Calculated properties

compound	symmetry	system	theory	result	expt.
ordered Hf0.5Zr0.5SnS4	C2/m	-	DFT-PBEsol	formation energy -0.94 eV/atom	-
Ruddlesden-Popper Ba2SnO4	I4/mmm	-	DFT (r2SCAN)	volume 16.5 Å³/atom	volume 16.17 Å³/atom (diffraction)
Ti2AlC	R-3m	neutral N_{i} defect, 28-atom supercell	DFT (LDA)	density of states within about 0.4 eV of the Fermi level 0.485 states/eV per atom	-
Mg2Cr2O7	-	film, in (110) orientation,, thickness ≈ 15 Å, indices referred to the ordered cell	HISS	theoretical band gap 1.49 eV	-
La4Au2Ag3	P-3m1	-	MS-PBEl	density of states within about 0.2 eV of the Fermi level 0.731 states/eV per atom	-
Na2CdSnBr6	R3	neutral Vac_{Br} defect (site 2 of 2), 30-atom supercell	hybrid DFT (HSE06)	theoretical widest gap near the Fermi level 1.967 eV; theoretical gap between filled and empty levels 0.595 eV; net spin moment of the cell 1 μB; largest spin moment on one atom 0.393 μB	-
Ca2LaAg2Ge2	-	film, in (11-20) orientation,, thickness: approx. 11 Å, indexing: ordered cell, substitution: Au for outermost Ag	DFT-PBEsol	mean distance to the nearest neighbour 2.782 Å; height between the outermost atoms 9.670 Å; distance from a replaced site to the nearest atom of the rest of the film 2.557 Å	-
Y2Au2Bi	P4/mbm	-	DFT (r2SCAN)	volume 24.5 Å³/atom	-